crystal; space group; functional; elastic constant C33 [GPa]; elastic constant C44 [GPa]; elastic constant C66 [GPa]; observed
ruthenium metal (Ru); -; optB86b-vdW; 674; 195; 201; C33 633.7 GPa (hcp, single crystal, 173 K), C44 180.6 GPa (hcp), C66 187.5 GPa (hcp, 300 K)
rocksalt strontia; Fm-3m, no. 225; SCAN; 198; 56.8; 56.8; C44 55.87 GPa (rock salt, 298 K)
rutile magnesium fluoride; -; r2SCAN+D4; 210; 57.3; 104; C33 201 GPa (single crystal), C44 56.5 GPa (single crystal), C66 97.8 GPa (single crystal, 298 K, ultrasonic pulse)
B2 iron monoaluminide; -; optB86b-vdW; 268; 144; 144; -
hcp hafnium; -; RPBE; 187; 54.4; 54.7; C33 196.9 GPa (single crystal, 298 K), C44 57.9 GPa (hcp, single crystal, 173 K, contains 4.1 mass% Zr), C66 55.1 GPa (hcp, single crystal, 173 K, contains 4.1 mass% Zr)
CoSb3; Im-3; optB86b-vdW; 191; 50.8; 50.8; -
B2 NiAl; Pm-3m; rVV10; 208; 116; 116; C44 112.1 GPa (single crystal)
η-TiNi3; P63/mmc; optB86b-vdW; 382; 88.7; 107; -
Ni; Fm-3m; DFT (PBEsol); 321; 151; 151; C44 124.2 GPa (fcc)
Nb2CAs MAX phase; -; HSE06+D3; 430; 218; 142; -
rocksalt strontium selenide; Fm-3m, no. 225; revPBE+D3; 111; 20.3; 20.3; -
rocksalt silver(I) chloride; -; r2SCAN+D3; 78.6; 4.9; 4.9; C44 6.22 GPa (single crystal)
Cd2SiO4; Fddd; BLYP; 236; 22.5; 32.8; -
alpha-titanium aluminum carbide 312; -; optB86b-vdW; 301; 123; 142; -
hafnium tin carbide MAX phase; -; rev-vdW-DF2; 256; 101; 90.5; -
gold (Au); -; r2SCANh; 168; 28.4; 28.4; C44 42 GPa (fcc)
chalcopyrite copper gallium telluride; I-42d, no. 122; RPBE; 61.7; 30.7; 31.1; -
lithium hydride (LiH); Fm-3m, no. 225; B3LYP; 75.6; 53.0; 53.0; C44 45.9 GPa (single crystal, 298 K, 7Li isotope, adiabatic)
CeVO4; I41/amd; rev-vdW-DF2; 283; 39.4; 10.9; -
rock-salt NaCl; Fm-3m; MS2; 60.9; 14.6; 14.6; C44 12.6 GPa (single crystal, 298 K, adiabatic), C66 12.8 GPa (single crystal)
akimotoite (magnesium metasilicate); -; rev-vdW-DF2; 346; 100; 144; C33 382 GPa (ilmenite, single crystal), C44 106 GPa (ilmenite, single crystal), C66 152 GPa (ilmenite, single crystal)
alpha-tin; Fd-3m, no. 227; revPBE+D3; 59.5; 28.4; 28.4; C44 36.2 GPa (inelastic neutron scattering)
Cs2W3O9(TeO3); P63; revPBE; 27.5; 8.7; 30.8; -
rock-salt MgS; Fm-3m; rVV10; 137; 55.3; 55.3; -